At the GGA-PBEsol level, MnCoCdSi in P4mm (+3.6% biaxial strain in the (100) plane) shows an electronic density of states near the Fermi level (within about 0.2 eV) of 0.442 states/eV per atom, a ⟨v_F⟩ of 3.860 10⁵ m/s, a spin polarization near E_F of -9.66 %, a largest local spin magnetic moment μ_spin of 2.594 μB, a strain energy of 27.92 meV/atom and a ⟨σ_∥⟩ (tension positive) of 9.036 GPa.
At the GAM level, T′-type La3Ni2O6 shows an electronic density of states near the Fermi level (within about 0.4 eV) of 0.609 states/eV per atom.
According to GGA-PBEsol, YBiO4 in I4_1/amd (biaxially strained by -2.4% in the (001) plane) (remark: doubtful) has a directional harmonic mean hole mass ⟨1/m_h*⟩⁻¹ of 0.629 m_e.
At the MACE-MPA-0 (machine-learned potential) level, Sn8S4SeTe3 in C2/m (under uniaxial strain of +1% in the [001] direction) shows a strain energy of 0.306 meV/atom and a uniaxial stress (tension positive) of 0.353 GPa.
At the GGA-PBEsol level, ScAuPd in P4/mmm shows an average volume per atom of 17.1 Å³/atom.
At the GGA-PBEsol level, Ti2TaC in P6_3/mmc (pressure: 15 GPa) shows an electronic density of states near the Fermi level (within about 0.2 eV) of 0.835 states/eV per atom.
According to r²SCAN, Cr6SnSi in P-3 has a cell parameter a of 6.528 Å and a length of lattice vector c of 8.039 Å.
At the MACE-MPA-0 (machine-learned potential) level, Cu2RhCo4Ni in P4/mmm (remark: without LO-TO splitting) shows a top zone-centre optical mode of 234 1/cm.
At the HSE level, chalcopyrite CuGaTe2 (under uniaxial strain of +1.5% in the [100] direction) shows a calculated lowest direct bandgap of 1.292 eV, a directional harmonic mean hole mass ⟨1/m_h*⟩⁻¹ of 0.212 m_e, a strain energy of 0.934 meV/atom and a uniaxial stress (tension positive) of 0.728 GPa. When CuGaTe2 (I-42d) is measured, the hole mass is 0.65 m_e (powder, doped, 300 K, density-of-states mass from measured Seebeck and Hall data). When unstrained CuGaTe2 (chalcopyrite, I-42d) is measured, the band gap is 1.23 eV.
According to HSE, Nb3Cu in Pm-3n (using the Nb3Au cell parameters) (remark: doubtful: the k-mesh, or the interpolation on it, may be too coarse) has a G_Hill of 35.41 GPa, a VRH Young's modulus of 97.79 GPa, an elastic stiffness constant C11 of 177.6 GPa, an elastic stiffness constant C12 of 116.2 GPa and an elastic stiffness constant C44 of 38.96 GPa.
At the AM05 level, IrRh2Pt12 in I4/m (pressure: 10 GPa) shows an electronic density of states near the Fermi level (within about 0.4 eV) of 1.486 states/eV per atom.
At the HSE level, B2SbAs in Cm (under uniaxial strain of +3% in the [100] direction) shows an average volume per atom of 16.0 Å³/atom.